Within DFT (PBEsol), Ru2CuAl3 [P3m1] is found to have a cell volume per atom of 13.9 Å3/atom.
Within DFT-LDA, TiNi2 [Fd-3m] (uniaxially strained by -0.8% along [001]) is found to have a cell volume per atom of 11.7 Å3/atom.
HfZr2S2Se4 [P3m1] (ε_biax = -1.5% in the (0001) plane) was studied in rVV10, where its cell volume per atom equals 24.4 Å3/atom.
HgGa4P4Te [R3m] (ε_biax = -3.6% in the (0001) plane) was studied in DFT-LDA, where its cell volume per atom equals 20.9 Å3/atom.
Within DFT (PBEsol), TiAs [P-6m2] (ε_biax = -2% in the (0001) plane) is found to have a cell volume per atom of 16.6 Å3/atom.
Within HISS, NbIrAgAl [F-43m] is found to have a cell volume per atom of 15.7 Å3/atom.
Within r2SCAN+D3(BJ)-ATM+SOC, AcGaF6 [R-3m] (pressurized to 8 GPa) is found to have a cell volume per atom of 12.0 Å3/atom.
Within PET-OMAD-S (machine-learned potential), Rb2NaCaF6 [Fm-3m] (pressurized to 6 GPa) is found to have a cell volume per atom of 15.4 Å3/atom.
Within DFT (PBEsol), InAl3Sb2As2 [Cm] (+0.8% biaxial strain in the (010) plane) is found to have a cell volume per atom of 27.4 Å3/atom.
Within DFT (PBEsol), wurtzite BP [P63mc] is found to have a cell volume per atom of 11.5 Å3/atom. In the lab, BP (F-43m) shows a volume of 11.77 Å³/atom (diffraction).
Zr4Hf3TiGe4 [I-42m] was studied in DFT (PBEsol), where its cell volume per atom equals 18.9 Å3/atom.
SrRhGe3 [I4mm] (pressurized to 5 GPa) was studied in r2SCAN meta-GGA, where its cell volume per atom equals 19.1 Å3/atom.